Computed values

scheelite LaNbO4 (+0.5% (001) biaxial strain) was studied in HSE, where its calculated band gap equals 5.73 eV. In the lab, LaNbO4 (C2/c) shows an optical gap of 4.35 eV (from a fit that allows for excitons, at an unstated temperature, by diffuse reflectance, on a powder).
Within PW91, rhombohedral MnAs2FeO6 in R3, #146 (in the MnSb2FeO6 lattice) is found to have a calculated band gap of 0.00 eV.
hexagonal Cu3Sn in P6_3/mmc, #194 (under 3 GPa) was studied in LDA, where its calculated band gap equals 0.00 eV. Experiment gives Cu3Sn (Cmcm) at ambient pressure a band gap of 0 eV (metallic, no gap).
α-MgH2 in P4_2/mnm, #136 was studied in LDA, where its G_Hill equals 33.71 GPa, its Young's modulus (Voigt–Reuss–Hill average) equals 84.01 GPa, its stiffness matrix element C11 equals 71.72 GPa, its stiffness matrix element C12 equals 45.46 GPa and its stiffness matrix element C13 equals 33.47 GPa.
Within LDA, orthorhombic GaAlN2 in Ima2, #46 (remark: doubtful: it includes the strain energy of another functional's geometry) is found to have a heat of formation of -1.18 eV/atom.
Ge5Si3 in R3m (+1.5% biaxial strain in the (0001) plane) was studied in LDA (remark: doubtful: the gap is so narrow that the bands may be inverted), where its directionally averaged hole effective mass (harmonic mean) equals 0.116 m_e.
Within GGA-PBE, β-TiPt is found to have an electronic density of states near the Fermi level (within about 0.2 eV) of 1.463 states/eV per atom and a Fermi velocity averaged over the Fermi surface of 3.786 10⁵ m/s.
Within GFN1-xTB (tight binding), trigonal SnSi5C6 in P3m1, #156 (under 6 GPa) is found to have a lowest zone-center optical phonon frequency (negative if imaginary) of 78.94 cm-1.
monoclinic GeSi2N4 in P2_1/m, #11 (+1.6% (001) biaxial strain) was studied in PBE+D3 (remark: doubtful), where its CBM effective mass equals 0.48 m_e.
cubic K2TaSbO6 in Fm-3m, #225 was studied in GGA-PBEsol, where its compression modulus equals 182 GPa.
Within GGA-PBE, cubic NbP in Fm-3m, #225 is found to have a V/N of 16.3 Å^3/atom.
cubic ScNiBi in F-43m, #216 (in the ScNiSb lattice) was studied in LDA, where its stiffness matrix element C44 equals 63.68 GPa, its ν (Hill average) equals 0.289, its polycrystalline P-wave velocity equals 4.998 km s⁻¹, its polycrystalline transverse sound velocity equals 2.723 km s⁻¹ and its Debye temperature derived from elastic moduli equals 345.9 K.
Within GGA-PBEsol, rhombohedral La2PbSnO6 in R-3, #148 is found to have an a-axis lattice constant of 6.153 Å, a c lattice constant of 14.53 Å, a mass per unit volume of 7.316 g/cm3 and a mean nearest-neighbour distance of 2.180 Å.
Within r2SCAN+rVV10, cubic perovskite TlCdCl3 is found to have a V/N of 27.4 Å^3/atom. Measurements on TlCdCl3 (Pnma) find a volume of 26.44 Å³/atom (diffraction).
Within GGA-PBEsol, monoclinic MgCu6O7 in C2/m, #12 is found to have an average distance from the Cu site to its 6 nearest neighbors of 2.095 Å.
Within SevenNet-0 (machine-learned potential), Zr2MoN3 in P-3m1 is found to have a G_Hill of 39.25 GPa, a Young's modulus (Voigt–Reuss–Hill average) of 112.2 GPa, a stiffness matrix element C11 of 305.6 GPa, a stiffness matrix element C12 of 234.5 GPa, a stiffness matrix element C13 of 247.0 GPa and a stiffness matrix element C33 of 330.6 GPa.
rhombohedral KNaBi2O6 in R3, #146 (in the KNaNb2O6 lattice) was studied in GGA-PBE, where its mean nearest-neighbour distance equals 2.143 Å.
monoclinic In4GeO8 in C2/m, #12 was studied in r²SCAN, where its mass per unit volume equals 6.332 g/cm3, its mean nearest-neighbour distance equals 2.006 Å, its a-axis lattice constant equals 12.95 Å, its lattice parameter b equals 3.239 Å, its c lattice constant equals 10.20 Å and its interaxial angle β in the conventional cell equals 126.0 °.
Within GGA-PBE, rhombohedral Ta7Fe6 in R-3m, #166 (ferromagnetic order) is found to have a V/N of 14.7 Å^3/atom.
Ti2MoN3 in I4/mmm (at 16 GPa) was studied in LAK, where its calculated band gap equals 0.00 eV.
Within r²SCAN, PbCdSeTe in R3m (-1.6% uniaxial strain along [0001]) is found to have an energy difference ΔE with respect to the unstrained lattice of 1.083 meV/atom and a σ_uniaxial (tensile > 0) of -0.751 GPa.
Within GGA-PBE, orthorhombic Hf3ZrN2 in Amm2, #38 (-3% (001) biaxial strain) is found to have an electronic density of states near the Fermi level (within about 0.2 eV) of 0.439 states/eV per atom and a direction-averaged in-plane stress σ_ip (positive for tension) of -14.12 GPa.
monoclinic TiNiGeSi in Pm, #6 was studied in GGA-PBE, where its electronic density of states near the Fermi level (within about 0.2 eV) equals 0.639 states/eV per atom.
PbSiGe2 in R3m (+0.8% uniaxial strain along [0001]) was studied in GGA-PBE, where its electronic density of states near the Fermi level (within about 0.2 eV) equals 0.157 states/eV per atom, its Fermi velocity averaged over the Fermi surface equals 6.187 10⁵ m/s, its energy difference ΔE with respect to the unstrained lattice equals 0.480 meV/atom and its σ_uniaxial (tensile > 0) equals 0.682 GPa.